{"compound": "TiOCl", "system": "freestanding sheet, isotropic in-plane strain of -2.4%", "method": "DFT (LDA)", "calculated band gap Eg [eV]": 0.0}
{"compound": "SnPbO2", "space_group": "Cmc21", "system": "+4.5% biaxial strain in the (001) plane, other dimensions held", "method": "HSE06@PBE", "calculated band gap Eg [eV]": 2.3}
{"compound": "SiGe", "space_group": "P-6m2", "system": "-0.8% [11-20] uniaxial strain", "method": "GFN1-xTB (tight binding)", "remark": "doubtful: the gap is so narrow that the bands may be crossed or inverted", "calculated band gap Eg [eV]": 0.1, "lab value": "Si0.5Ge0.5 (alloy, amorphous): optical gap = 1.43 eV (film, hydrogenated a-Si,Ge:H, about 50 at.% Ge, magnetron sputtered, Tauc plot)"}
{"compound": "Cd2HgF6", "space_group": "P-3m1", "system": "biaxially strained by -1.5% in the (0001) plane", "method": "HSE06@PBE", "calculated band gap Eg [eV]": 3.9}
{"compound": "TiReS2Se2", "space_group": "P3m1", "method": "rVV10", "calculated band gap Eg [eV]": 0.0}
{"compound": "In2Ga2Se3Te", "space_group": "P3m1", "system": "biaxially strained by +1% in the (0001) plane", "method": "DFT (LDA)", "remark": "doubtful: so small a gap may close between the k-points", "calculated band gap Eg [eV]": 0.0}
{"compound": "Sn2CdTe3", "space_group": "P-3m1", "method": "DFT (PBE)", "calculated band gap Eg [eV]": 0.0}
{"compound": "cubic ZnS", "method": "DFT (PBE)", "calculated band gap Eg [eV]": 2.1, "lab value": "band gap = 3.6 eV (sphalerite)"}
{"compound": "Pb2ZrTiO6", "space_group": "P4/mmm", "method": "hybrid DFT (HSE06)", "calculated band gap Eg [eV]": 2.9}
{"compound": "Si2CO6", "space_group": "C222", "system": "under 7.5 GPa pressure", "method": "r2SCAN+rVV10", "calculated band gap Eg [eV]": 6.6}
{"compound": "hexagonal K3Sb", "method": "GW (G0W0@PBEsol)", "calculated band gap Eg [eV]": 0.8, "lab value": "band gap = 1.1 eV (α)"}
{"compound": "HfN", "space_group": "P63mc", "method": "TPSS", "calculated band gap Eg [eV]": 0.0, "lab value": "HfN (Fm-3m): band gap = 0 eV (a metal, no gap)"}
{"compound": "Fe4Co", "space_group": "Fmmm", "system": "+6.75% shear strain between [100] and [010]", "method": "RPBE", "calculated band gap Eg [eV]": 0.0}
{"compound": "RuCu9Al2", "space_group": "P-3m1", "system": "under 2.5 GPa pressure", "method": "LDA (VWN)", "calculated band gap Eg [eV]": 0.0}
{"compound": "WMoTe4", "space_group": "P-6m2", "method": "DFT (PBEsol)", "calculated band gap Eg [eV]": 0.7}
{"compound": "tetragonal ZrO2", "method": "GW (G0W0@PBE)", "calculated band gap Eg [eV]": 5.5, "lab value": "band gap = 5.8 eV (tetragonal)"}
{"compound": "HfCoSi4", "space_group": "Amm2", "system": "at the lattice parameters of HfTiSi4", "method": "DFT (PBE)", "calculated band gap Eg [eV]": 0.0}
{"compound": "Zr3Ta3Pb4", "space_group": "Amm2", "method": "vdW-DF-cx", "calculated band gap Eg [eV]": 0.0}
{"compound": "Zr2N2O", "space_group": "P21/m", "system": "biaxially strained by +3% in the (001) plane", "method": "PBE0@PBE", "calculated band gap Eg [eV]": 3.0}
{"compound": "cubic perovskite SrTiO3", "system": "biaxially strained by -1% in the (111) plane", "method": "DFT (LDA)", "calculated band gap Eg [eV]": 1.8, "lab value": "unstrained SrTiO3 (cubic perovskite, Pm-3m): band gap = 3.2 eV"}
{"compound": "MgZn5O6", "space_group": "C222", "system": "-3% uniaxial strain along [001]", "method": "DFT (PBEsol)", "calculated band gap Eg [eV]": 0.9}
{"compound": "HfZrO4", "space_group": "P4/mmm", "method": "DFT (r2SCAN)", "calculated band gap Eg [eV]": 3.9}
{"compound": "Hf2CN", "space_group": "Pm", "method": "optB88-vdW", "calculated band gap Eg [eV]": 0.0}
{"compound": "Pb2HfTiO6", "space_group": "P4/mmm", "system": "under 4 GPa pressure", "method": "DFT (PBEsol)", "calculated band gap Eg [eV]": 1.6}
{"compound": "PbSnO3", "space_group": "Pm-3m", "system": "on the lattice of PbTiO3", "method": "RPBE", "calculated band gap Eg [eV]": 3.1, "lab value": "unstrained PbSnO3 (Fd-3m): band gap = 2.8 eV (powder, UV-vis diffuse reflectance)"}
{"compound": "PtH4", "space_group": "I41md", "method": "HSE06@PBE", "calculated band gap Eg [eV]": 3.0}
{"compound": "HfZr2TiO8", "space_group": "C222", "system": "+3% biaxial strain in the (001) plane", "method": "DFT (LDA)", "calculated band gap Eg [eV]": 3.0}
{"compound": "VS2", "space_group": "Imma", "method": "DFT (PBE)", "calculated band gap Eg [eV]": 0.0}
{"compound": "CuInSe2", "system": "freestanding sheet", "method": "HSEsol", "calculated band gap Eg [eV]": 2.1}
{"compound": "Ru5CuAl6", "space_group": "Cmmm", "system": "-2.4% uniaxial strain along [001]", "method": "DFT (PBEsol)", "calculated band gap Eg [eV]": 0.0}
{"compound": "SnSe", "space_group": "Cmcm", "system": "at the lattice parameters of PbSe", "method": "rev-vdW-DF2", "calculated band gap Eg [eV]": 0.4, "lab value": "unstrained SnSe (Pnma): band gap = 0.9 eV (indirect)"}
{"compound": "GeSc2Se2Te2", "system": "freestanding sheet", "method": "DFT (PBE)", "calculated band gap Eg [eV]": 0.0}